At the optPBE-vdW level, vanadium monoxide [P4/nmm] shows a V/N of 9 Å³ per atom. When VO (Fm-3m) is measured, the volume is 8.57 Å³/atom (diffraction).
According to LAK, Ga2Co [P4/mmm] has a V/N of 15 Å³ per atom.